| Compound | Space group | Case | Theory | Average volume per atom [Å³ per atom] | lab value |
|---|---|---|---|---|---|
| BiO2 | C2/c | - | r²SCAN+rVV10 | 14 | volume 13.98 Å³/atom (diffraction) |
| B-Ta2O5 | - | spin polarization neglected | r²SCAN+U | 12 | Ta2O5 (Pmmm): volume 12.73 Å³/atom (diffraction) |
| Mn4Al3Si5 | P2 | - | r²SCAN | 12 | - |
| Mg2ZnSe6 | P2_1/c | - | r²SCAN+rVV10 | 22 | - |